{"compound": "VTi3Si4", "space_group": "Pmmm", "method": "GGA-PBE", "DOS near E_F (about ±0.2 eV) [states/eV per atom]": 0.627}
{"compound": "LuAgZnP₂", "space_group": "P3m1, no. 156", "method": "rSCAN", "calculated band gap [eV]": 0.6}
{"compound": "Fe", "space_group": "I4/mmm, no. 139", "system": "+4.5% shear deformation between [100] and [001]", "method": "SCAN", "net magnetic moment μ [μB per atom]": 0.0, "measured": "Fe (bct, I4/mmm): saturation moment per atom = 2.2 μB (40 K, 0.8 nm film on MgO(001), Au capped, polarised neutron reflection)"}
{"compound": "Ba₂La₂MnO₆", "space_group": "I4/mmm, no. 139", "system": "uniaxial [110] strain of -0.5%", "method": "MACE-MPA-0 (machine-learned potential)", "strain energy per atom [meV/atom]": 0.147, "axial stress under uniaxial loading (tensile positive) [GPa]": -0.526}
{"compound": "ZrHfO4", "space_group": "P-4m2", "method": "PET-MAD-S 1.6 (machine-learned potential)", "atomic volume [A^3/atom]": 11}
{"compound": "hcp Ni", "space_group": "P63/mmc", "system": "-1.5% biaxial strain in the (0001) plane", "method": "GGA-PBE", "DOS near E_F (about ±0.2 eV) [states/eV per atom]": 1.852, "spin polarization ratio near the Fermi energy [%]": -82.62, "largest local magnetic moment (spin contribution) [Bohr magnetons]": 0.691, "measured": "unstrained Ni (Fm-3m): ordered moment = 0.6 μB (for Ni, reduced to saturation at 0 K)"}
{"compound": "CaB₂PtO₆", "space_group": "R-3, no. 148", "system": "+0.5% (10-10) biaxial strain", "method": "PW91", "remark": "doubtful", "harmonic mean of the directional hole effective masses [mₑ]": 2.328}
{"compound": "SnGe₄Se₅", "space_group": "Cm, no. 8", "system": "-2% (001) biaxial strain", "method": "DFT-LDA", "strain energy per atom [meV/atom]": 5.944, "avg. in-plane stress (+ = tension) [GPa]": -2.132}
{"compound": "half-Heusler YPtSb", "method": "GGA-PBEsol", "ρ [g cm⁻³]": 9.708, "mean nearest-neighbor separation [Å]": 2.825, "a [Å]": 6.523, "⟨d_NN⟩ (Y site, 4-fold coordination) [Å]": 2.825, "measured": "a = 6.532 Å (powder)"}
{"compound": "CuBiS₂", "space_group": "P3m1, no. 156", "system": "at 2 gigapascals", "method": "GGA-PBE", "atomic volume [A^3/atom]": 23, "measured": "CuBiS2 (Pnma) at ambient pressure: volume = 21.81 Å³/atom (diffraction)"}
{"compound": "Sr₂CaTi₃O₉", "space_group": "P4/mmm, no. 123", "system": "at 4.5 gigapascals", "method": "rigid-ion Morse (force field)", "atomic volume [A^3/atom]": 12}
{"compound": "ZnGePAs", "space_group": "R3m", "system": "+1% biaxial strain in the (0001) plane", "method": "GGA-PBE", "atomic volume [A^3/atom]": 23}
{"compound": "NbH", "space_group": "I4/mmm, no. 139", "system": "-1.5% (001) biaxial strain", "method": "r²SCAN", "remark": "without LO-TO splitting", "highest phonon wavenumber at q = 0 (without LO–TO splitting) [cm^-1]": 1559}
{"compound": "TaN", "space_group": "P6₃/mmc, no. 194", "system": "lattice parameters set to MoN values", "method": "GGA-PBEsol", "bulk modulus [GPa]": 497, "measured": "unstrained TaN (phase not stated): bulk modulus = 288 GPa"}
{"compound": "Ga₃AlO₆", "space_group": "Cm, no. 8", "method": "GGA-PBEsol", "shortest Ga–X distance (X in the first shell) [Å]": 1.826, "largest Ga–ligand distance in the first coordination shell [Å]": 2.091}
{"compound": "Ag₂Nb₃S₆Te", "space_group": "Amm2, no. 38", "system": "-1.5% (001) biaxial strain", "method": "r²SCAN", "DOS near E_F (about ±0.4 eV) [states/eV per atom]": 0.353, "strain energy per atom [meV/atom]": 6.058, "avg. in-plane stress (+ = tension) [GPa]": -3.261}
{"compound": "NiBi2Te4", "system": "sheet", "method": "vdW-DF", "work function [eV]": 4.3}
{"compound": "BaCaSn2O6", "space_group": "Amm2", "method": "revPBE", "calculated lowest direct bandgap [eV]": 1.197}
{"compound": "ScGe₂InTe₅", "space_group": "P3m1, no. 156", "method": "rev-vdW-DF2", "a [Å]": 4.210, "lattice parameter c [Å]": 16.99, "ρ [g cm⁻³]": 6.003, "mean nearest-neighbor separation [Å]": 2.914}
{"compound": "Ba₃TaPb₂O₉", "space_group": "P4/mmm, no. 123", "method": "GGA-PBE", "ρ [g cm⁻³]": 7.892, "mean nearest-neighbor separation [Å]": 2.267, "a [Å]": 4.272, "lattice parameter c [Å]": 13.27, "⟨d_NN⟩ (Pb site, 6-fold coordination) [Å]": 2.212}
{"compound": "Na₃AuO", "space_group": "Pm-3m, no. 221", "method": "GGA-PBE", "ν (Hill average)": 0.234, "longitudinal wave speed c_L in a polycrystal [km/s]": 3.505, "polycrystalline shear wave velocity [km/s]": 2.066, "θ_D from the mean sound velocity [K]": 252.3}
{"compound": "Li₇AgO₄", "space_group": "P-43m, no. 215", "method": "GGA-PBEsol", "calculated lowest direct bandgap [eV]": 2.451}
{"compound": "MgPdZn", "space_group": "Imma", "method": "SevenNet-l3i5 (machine-learned potential)", "bulk modulus [GPa]": 103}
{"compound": "Al₃Pt₂", "space_group": "R-3m, no. 166", "method": "DFT-LDA", "DOS near E_F (about ±0.2 eV) [states/eV per atom]": 0.462}
{"compound": "GaTe", "space_group": "F-43m, no. 216", "method": "DFT-LDA", "DOS near E_F (about ±0.2 eV) [states/eV per atom]": 0.891, "average v_F [10⁵ m/s]": 4.108}
{"compound": "CaCr₃V₄O₁₂", "space_group": "P-1, no. 2", "method": "r²SCAN", "net magnetic moment μ [μB per atom]": 0.8}
{"compound": "spinel CuCr₂Se₄", "system": "+1.6% strain along [001], no Poisson relaxation", "method": "GGA-PBE", "DOS near E_F (about ±0.4 eV) [states/eV per atom]": 0.335, "spin polarization ratio near the Fermi energy [%]": 61.91, "largest local magnetic moment (spin contribution) [Bohr magnetons]": 3.000, "measured": "unstrained CuCr2Se4 (spinel, Fd-3m): ordered moment = 2.3179 μB (for Cr, 298 K, B site)"}
{"compound": "PtNiSi₂", "space_group": "Pmn2₁, no. 31", "system": "+0.8% (100) biaxial strain", "method": "GGA-PBE", "DOS near E_F (about ±0.2 eV) [states/eV per atom]": 0.306, "strain energy per atom [meV/atom]": 1.284, "avg. in-plane stress (+ = tension) [GPa]": 1.573}
{"compound": "PdGe", "space_group": "P6₃/mmc, no. 194", "system": "initial structure: wurtzite", "method": "SCAN", "remark": "doubtful: it includes the strain energy of another functional's geometry", "enthalpy of formation [eV per atom]": -0.2}
{"compound": "GeWTe₃", "system": "ultrathin sheet, lattice parameters set to GeCrTe₃ values", "method": "GGA-PBEsol", "conduction band minimum below the vacuum level [eV]": 4.4}
{"compound": "KH₃F₄", "space_group": "R-3c, no. 167", "system": "uniaxial [1-100] strain of +3%", "method": "PET-MAD-S 1.6 (machine-learned potential)", "remark": "doubtful: it relaxed to a cell whose proportions differ from the given one's by over 8%", "atomic volume [A^3/atom]": 12, "measured": "unstrained KH3F4 (R-3c): volume = 11.86 Å³/atom (diffraction)"}
{"compound": "Ta2NbVO10", "space_group": "Pm", "system": "-1% biaxial strain in the (100) plane", "method": "PET-OMat-S (machine-learned potential)", "strain energy per atom [meV/atom]": 3.502, "avg. in-plane stress (+ = tension) [GPa]": -3.987}